crystal; space group; system; theory; remark; result; expt.
β-GaSe; P63/mmc; -; LDA; without LO-TO splitting; highest Γ-point phonon frequency 317 cm⁻¹; highest zone-centre phonon = 306.4 cm⁻¹ (hexagonal layered (beta), single crystal, Raman scattering)
Pb2TiSnO6; No. 25; under biaxial strain of +0.5% in the (010) plane; GGA-PBE; -; mean atomic volume 13.9 Å³ per atom; -
Fe2CoNi; No. 123; -; GGA-PBEsol; -; net magnetization 1.93 μB/atom; -
zinc blende copper monochloride; No. 216; -1% uniaxial deformation along [001]; GFN1-xTB (tight binding); without LO-TO splitting; highest Γ-point phonon frequency 219 cm⁻¹; unstrained CuCl (F-43m): highest zone-centre phonon = 166 cm⁻¹ (4.2 K, inelastic neutron scattering)
L12 PtCu3; -; -; r²SCAN; without LO-TO splitting; highest Γ-point phonon frequency 232 cm⁻¹; -
Y3Sc2AlN6; No. 156; -; GGA-PBE; -; "cell parameter a 3.301 Å; lattice parameter c 16.03 Å; theoretical density 5.132 g cm⁻³; average nearest-neighbor distance 2.306 Å; minimum distance from Sc to its nearest neighbors 2.299 Å; d_max from Sc to its first coordination shell 2.303 Å"; -
Ba3Ti2SnO9; Cmmm; +2% biaxial strain in the (001) plane, other dimensions held; GGA-PBE; doubtful; "directional harmonic mean hole mass ⟨1/m_h*⟩⁻¹ 1.278 m_e; strain energy 10.92 meV per atom"; -
L12 NiPt3; No. 221; -; GGA-PBE; -; "cell parameter a 3.876 Å; theoretical density 18.36 g cm⁻³; average nearest-neighbor distance 2.741 Å"; -
NbTaC2; No. 123; fixed HfTaC2 cell; LDA+SOC; -; "DOS near E_F (about ±0.2 eV) 0.361 states/eV per atom; average Fermi velocity 8.042 10⁵ m/s"; -
AlBNP; P-6m2; -1.6% biaxial strain in the (0001) plane; PET-OMat-S+D3(BJ) (machine-learned potential); -; mean atomic volume 13.8 Å³ per atom; -
zircon-type ScPO4; I41/amd; +2% biaxial strain in the (001) plane; GGA-PBE; -; mean atomic volume 11.1 Å³ per atom; unstrained ScPO4 (I41/amd): volume = 10.43 Å³/atom (diffraction)
rubidium fluoride (RbF); No. 216; -; LDA; -; computed minimum direct band gap 5.275 eV; RbF (rock salt, Fm-3m): band gap = 10.3 eV (mostly low-temperature values)